Computed values

When CuAgAl2S4 in I-4 is calculated with PBEsol, the volume is 19.3 Å³/atom. When CuAl in No. 194 (at the lattice parameters of AgAl) is calculated with PET-OMat-S (machine-learned potential), the elastic constant C11 is 29.26 GPa, the elastic constant C12 is 45.42 GPa, the elastic constant C13 is 12.39 GPa, the elastic constant C33 is 84.57 GPa and the elastic constant C44 is 19.80 GPa. We ran LAK on AlB2N2P in P3m1 (+0.75% biaxial strain in the (0001) plane) and found that its energy relative to the unstrained cell is 1.360 meV/atom and its mean in-plane stress, positive in tension is 3.486 GPa. We ran PBEsol on CdCSe₃ in No. 167 and found that its bulk modulus is 46 GPa. When wurtzite ZnO (uniaxial strain ε = -1% along [0001]) is calculated with PET-OMAD-S+D3(BJ) (machine-learned potential), the volume is 11.6 Å³/atom. When unstrained ZnO (P63mc) is measured, the volume is 11.90 Å³/atom (298 K, diffraction). We ran PBEsol on L12 Pd₃Au in No. 221 and found that its volume is 15.2 Å³/atom. We ran PBEsol on YScGaN3 in P3m1 and found that its mean electron effective mass is 0.35 m_e. When NaNCO in No. 160 is calculated with MS2, the mean electron effective mass is 0.64 m_e.